Co3GaC (Pm-3m), Si incorporated on the Ga sublattice, 1 of 7 replaced / DFT-r2SCAN / lattice constant a 3.692 Å / mean distance from the doped site to its 12 nearest neighbours 2.550 Å / change in volume per atom -0.251 %
Sc10Ge4N3 (I4/mmm), F substituting for N (site 1 of 2), 1 in 6 / DFT-r2SCAN / substitution energy 0.73 eV
scandium(III) sulfide (Sc2S3) (R-3c), (10-10) slab, 3.7 Å thick film / HISS / calculated smallest direct gap 4.186 eV; vs experiment: bulk Sc2S3 (Fddd): band gap = 2.53 eV (powder, diffuse reflection spectroscopy)
Mo2Ru3Si3Ge2 (P2/m), neutral Ru monovacancy (next to 2 Ge, 2 Mo, 4 Ru and 6 Si), 30-atom supercell, referenced to the pure elements / DFT-PBEsol / formation energy 1.90 eV
GaAlTe3 (Cc) / PET-OMat-S (machine-learned potential) / lowest optical phonon at the zone centre (negative if imaginary) 36.18 cm⁻¹
HfZr3Sb2P2 (P3m1) / DFT-r2SCAN / density of states within about 0.4 eV of the Fermi level 0.287 states/eV per atom
wurtzite-stannite Ag2HgSnSe4, Bi incorporated on the Ag sublattice, 1 of 8 replaced / DFT (LDA) / calculated widest gap near the Fermi level 0.307 eV / calculated gap between filled and empty levels 0.307 eV
Au3SnSb2 (I4/mmm), (100) surface, 6.0 Å film / HISS / density of states within about 0.2 eV of the Fermi level 0.451 states/eV per atom
ferrite (iron) / DFT (LDA) / density of states within about 0.4 eV of the Fermi level 1.071 states/eV per atom / spin polarisation near the Fermi level 30.07 % / largest spin moment on one atom 2.147 μB; vs experiment: ordered moment = 2.2 μB (for Fe, neutron scattering)
Y3PtPd2Sn3 (P-62m), (10-10) surface, 12.9 Å film / r²SCAN+SOC / density of states within about 0.2 eV of the Fermi level 0.520 states/eV per atom
IrCo2Ni2Al5 (P4mm), (110) slab, 6.1 Å thick film / DFT-PBEsol / surface energy 2.06 J/m2
AuAg2GeSe4 (I-4), Li incorporated on the Ag sublattice (site 2 of 2), 1 of 8 replaced / DFT-PBEsol / substitution energy -1.71 eV
CaNi2Cu4 (I4/mmm), Au substituting for Ni, 1 in 8 / DFT-PBEsol / density of states within about 0.4 eV of the Fermi level 0.589 states/eV per atom
La2ScRh4Ge3 (C222), Zn substituting for Ge (5-fold site), 1 in 9 / DFT-PBEsol / density of states within about 0.4 eV of the Fermi level 0.614 states/eV per atom
Ga2Al3PAs4 (R3m), (11-20) surface, 8.0 Å film / r²SCAN+rVV10 / ionization energy 5.55 eV
Ca5Si2Bi (Fmmm), neutral native Ca interstitial, 32-atom supercell, referenced to the pure elements / DFT-r2SCAN / formation energy 2.85 eV
RhPdAs (P-62m), (10-10) slab, 22.3 Å thick film / DFT-PBEsol / density of states within about 0.2 eV of the Fermi level 0.338 states/eV per atom
Sr2Au4ZnGe3 (P-4m2), neutral C interstitial, 30-atom cell, from the pure elements / GAM (remark: doubtful: it includes the strain energy of another functional's geometry) / formation energy 3.68 eV
Fe4PdNi7 (P-1) / PET-OMat-S (machine-learned potential) / lowest optical phonon at the zone centre (negative if imaginary) 99.88 cm⁻¹
Zr3Ga5 (Cmcm), Li incorporated on the Ga sublattice (site 1 of 3), 1 of 20 replaced / DFT-r2SCAN / lattice constant a 8.822 Å / lattice constant b 7.084 Å / lattice constant c 9.066 Å / mean distance from the doped site to its 11 nearest neighbours 2.834 Å / change in volume per atom -0.164 %
Sr5Pd2Sn (Fmmm) / r²SCAN+SOC / density of states within about 0.4 eV of the Fermi level 0.562 states/eV per atom
Y4ScAg5 (P4/mmm), (101) slab, 10.3 Å thick film / HSEsol / work function 3.52 eV
BaCuSn (C2/m), (110) surface, 8.3 Å film / rMS-RPBEl / density of states within about 0.2 eV of the Fermi level 0.723 states/eV per atom
Ti5NiGa4 (P4/mmm), (110) slab, 3.9 Å thick film / DFT-r2SCAN (remark: doubtful) / density of states within about 0.2 eV of the Fermi level 0.501 states/eV per atom